Simulation summary

La₆NbO₁₂ [R3̄] | r2SCAN+rVV10 | γ (most stable face and termination) 0.59 J m-2
CaZn2(PO4)2 [P-1] | hybrid DFT (HSE06) | total magnetic moment per atom 0.00 Bohr magnetons per atom
KAuHg [Pnma] | DFT (r2SCAN) | density 8.75 g/cm³ | energy relative to competing phases -10 meV per atom | cohesive energy (E_coh) 1.92 eV atom⁻¹ | density of states at the Fermi level 0.25 per eV per atom
ScZrCoSi2 [C2/m] | DFT (r2SCAN) | density 5.25 g/cm³ | energy relative to competing phases -2 meV per atom | cohesive energy (E_coh) 5.62 eV atom⁻¹ | density of states at the Fermi level 0.43 per eV per atom
orthorhombic CsCu₅S₃(0 0 1) surface | DFT (r2SCAN) | E_surf 0.26 J m-2
sodium antimony disulfide [C2/m] | DFT (r2SCAN) | average volume per atom 23.6 Å^3/atom [experimental value: NaSbS2 (P-1): volume = 23.95 Å³/atom (diffraction)]
Cd3TeSe2 [Fdd2] | r2SCAN+rVV10 | total magnetic moment per atom 0.00 Bohr magnetons per atom
delafossite CuTaN2 [R-3m] | hybrid DFT (HSE06) | calculated minimum direct energy gap 1.74 eV
MgNi₂O₃(O₂) [Cmcm] | DFT (r2SCAN) (remark: the magnetic order is undecided) | total magnetic moment per atom 0.00 Bohr magnetons per atom
EuZn2Sb2 [P-3m1], (10-13) surface | r2SCAN+rVV10 | E_surf 0.65 J m-2
Nb₇W [I4/mmm] | DFT (r2SCAN) | density 9.78 g/cm³ | energy relative to competing phases 7 meV per atom | cohesive energy (E_coh) 6.63 eV atom⁻¹ | density of states at the Fermi level 1.21 per eV per atom
Mn2Co3Al [Cmmm], (010) surface | PET-MAD | ΔE_ads of undissociated N₂ (relaxed and computed with an ML potential) -1.65 eV
parkerite-type Rh₃Bi₂Se₂(0 0 1) surface | DFT (r2SCAN) | E_surf 0.16 J m-2
PbNd₂Si₂S₈ [Cc] | DFT (r2SCAN) | DOS effective mass of electrons m_de 0.97 m_e | hole density-of-states effective mass 4.42 m_e | smallest splitting between the lowest and next conduction bands near the conduction band minimum 0.13 eV | m*_e along the lightest axis 0.50 m_e | electron effective mass in the heaviest direction 2.53 m_e | abs(E_c↑ − E_c↓) 0.00 eV
FeCo₂Al₈ [Immm] | DFT (r2SCAN) | K_0 130 GPa
InGa3Sb4 [P-43m] | r2SCAN+rVV10 | average volume per atom 29.9 Å^3/atom